{"compound": "TiNbMnCo", "space_group": "P4mm", "method": "r²SCAN", "heat of formation [eV/atom]": -0.16}
{"compound": "CaAu3Sb2", "space_group": "Immm", "method": "r²SCAN", "heat of formation [eV/atom]": -0.40}
{"compound": "BaAu11Ge", "space_group": "C2/m", "method": "r²SCAN", "heat of formation [eV/atom]": -0.19}
{"compound": "LuNiPb", "space_group": "P-62m", "method": "r²SCAN", "heat of formation [eV/atom]": -0.44}
{"compound": "Hf3FeNi2", "space_group": "Cmmm", "method": "r²SCAN", "heat of formation [eV/atom]": -0.30}
{"compound": "Y2Pt3InGa4", "space_group": "P-4m2", "method": "r²SCAN", "heat of formation [eV/atom]": -0.91}
{"compound": "CaGa2Bi2", "space_group": "R-3m", "method": "r2SCAN+rVV10", "heat of formation [eV/atom]": -0.37}
{"compound": "MgAu2Zn", "space_group": "P63/mmc", "method": "r²SCAN", "heat of formation [eV/atom]": -0.43}
{"compound": "FePdO4", "space_group": "I41md", "method": "r2SCAN+U", "heat of formation [eV/atom]": -0.89}
{"compound": "Ca3SbAs", "space_group": "Cmce", "method": "r2SCAN+rVV10", "heat of formation [eV/atom]": -1.21}
{"compound": "CsPO3 (caesium metaphosphate)", "space_group": "P21/c", "method": "r²SCAN", "heat of formation [eV/atom]": -2.45, "observed": "formation enthalpy -1241 kJ/mol (298.15 K, National Bureau of Standards evaluation)"}
{"compound": "Zr2PdZn", "space_group": "P4/mmm", "method": "r²SCAN", "heat of formation [eV/atom]": -0.44}
{"compound": "Zr6NiIr5", "space_group": "Immm", "method": "r²SCAN", "heat of formation [eV/atom]": -0.79}
{"compound": "Ba2LaS3", "space_group": "C2/m", "method": "r2SCAN+rVV10", "heat of formation [eV/atom]": -2.42}
{"compound": "La2AlSe", "space_group": "Cmcm", "method": "r2SCAN+rVV10", "heat of formation [eV/atom]": -1.32}
{"compound": "infinite-layer barium cuprate", "method": "r2SCAN+U", "heat of formation [eV/atom]": -1.85}
{"compound": "SrPtAs2", "space_group": "P2/m", "method": "r²SCAN", "heat of formation [eV/atom]": -0.94}
{"compound": "Rh4Ga3Si", "space_group": "I4/mmm", "method": "r²SCAN", "heat of formation [eV/atom]": -0.69}
{"compound": "Zr3Ti", "space_group": "P63/mmc", "method": "r²SCAN", "heat of formation [eV/atom]": 0.04}
{"compound": "La8AuSn2", "space_group": "C2/m", "method": "r²SCAN", "heat of formation [eV/atom]": -0.53}
{"compound": "Cs2Cu3SnF12", "space_group": "P21/c", "method": "r²SCAN", "heat of formation [eV/atom]": -2.43}
{"compound": "Sc4PtGeO", "space_group": "Cmcm", "method": "r²SCAN", "heat of formation [eV/atom]": -1.62}
{"compound": "MgRh2SnO6", "space_group": "R3", "method": "r²SCAN", "heat of formation [eV/atom]": -1.59}
{"compound": "Ba2Pd3InSn4", "space_group": "P-4m2", "method": "r²SCAN", "heat of formation [eV/atom]": -0.69}
{"compound": "Ba2HfIrO6", "space_group": "Fm-3m", "method": "r²SCAN", "heat of formation [eV/atom]": -2.75}
{"compound": "olivine lithium manganese(II) phosphate", "method": "r2SCAN+U", "heat of formation [eV/atom]": -2.53}
{"compound": "C5H5Cl2CuNO", "space_group": "P21/c", "method": "r2SCAN+rVV10", "heat of formation [eV/atom]": -0.21}
{"compound": "Ba3Pu4O12", "space_group": "C2/m", "method": "r2SCAN+U", "heat of formation [eV/atom]": -3.25}
{"compound": "RbHg2BSe4", "space_group": "I222", "method": "r2SCAN+rVV10", "heat of formation [eV/atom]": -0.49}
{"compound": "PdCu6Ge2", "space_group": "Immm", "method": "r²SCAN", "heat of formation [eV/atom]": 0.02}
{"compound": "ScPtP", "space_group": "P21/m", "method": "r²SCAN", "heat of formation [eV/atom]": -1.35}
{"compound": "AgCdInF6", "space_group": "P42nm", "method": "r²SCAN", "heat of formation [eV/atom]": -2.31}